First-principles data

YSc2In2N5 [Amm2] was studied in HSE06, where its calculated bandgap energy equals 1.66 eV.
Within PBEsol, NaAgO4 [P2/m] is found to have a mean Ag-site bond distance (CN = 6) of 2.239 Å.
orthorhombic AsNbO₄ [Cmcm, orthorhombic] was studied in LDA+U, where its hole effective mass (harmonic mean over directions) equals 0.462 m₀.
Within revTPSS, Zr2CO [R-3m] is found to have a density of electronic states g(E) within roughly 0.2 eV on either side of the Fermi level of 0.293 states/eV per atom and an average band velocity magnitude at EF of 6.929 10⁵ m/s.
Within PBEsol, KNa3Ga6 [I4mm] (+1.5% biaxial strain in the (001) plane) (remark: doubtful: the k-mesh, or the interpolation on it, may be too coarse) is found to have a density of electronic states g(E) within roughly 0.2 eV on either side of the Fermi level of 0.064 states/eV per atom.
trigonal MgCdS₂ [P3m1, trigonal] was studied in LDA, where its K0 equals 64 GPa.
orthorhombic InGaN₂ [Pmn2₁, orthorhombic] ([010] axis strained uniaxially by +1%) was studied in PBE, where its volume equals 13.8 Å³ per atom.
trigonal Mo₂Se₃Te [P3m1, trigonal] (biaxially strained by -1% in the (0001) plane) was studied in HSE06, where its calculated minimum direct band gap equals 1.704 eV. In experiments on Mo2Se3Te (alloy, P63/mmc), the optical gap is 1.42 eV (1 layer, photoluminescence peak).
monoclinic AlAg [C2/m, monoclinic] (biaxially strained by +1% in the (100) plane) was studied in PET-MAD-S 1.6 (machine-learned potential), where its energy relative to the unstrained structure equals 1.100 meV/atom and its half-trace of the in-plane stress tensor (compression negative) equals 1.061 GPa.
bct Sn [I4/mmm] was studied in PBEsol, where its K0 equals 56 GPa. As measured, it has a bulk modulus of 56.65 GPa (body-centered tetragonal, high-pressure phase, extrapolated to zero pressure, diamond anvil XRD).
Y2Sc3GaN6 [P3m1] was studied in PBEsol, where its unit cell dimension a equals 3.245 Å, its c-axis lattice parameter equals 15.66 Å, its ρ equals 5.423 g/cm3 and its mean nearest-neighbor separation equals 2.261 Å.
trigonal Pb₂BeS₂Se [P3m1, trigonal] was studied in PET-OMAD-S (machine-learned potential), where its volume equals 21.9 Å³ per atom.